DFT results

LDA predicts that YInN2 (R-3m, no. 166) has an electron effective mass of 0.20 electron masses. PBEsol+D3(BJ) gives Hg2PBr (R-3m, no. 166) a density of states within about 0.2 eV of the Fermi level of 0.323 states/eV per atom and a mean Fermi velocity of 6.252 10⁵ m/s. PBE predicts that cubic zirconium dihydride (remark: without LO-TO splitting) has a highest zone-center phonon of 1211 cm⁻¹. r2SCAN gives ThCr2B6 (Immm, no. 71) (uniaxially strained by -3% along [001]) a lattice constant a of 3.119 Å, a lattice constant b of 6.611 Å, a lattice constant c of 8.091 Å, a density of 7.980 g/cm³, a mean distance to the nearest neighbour of 1.929 Å and a shortest distance from Th to its first shell of neighbours of 2.831 Å. Experimentally, ThCr2B6 (Immm) has a = 3.158, b = 6.591, c = 8.364 Å (diffraction, on the paper's own axes).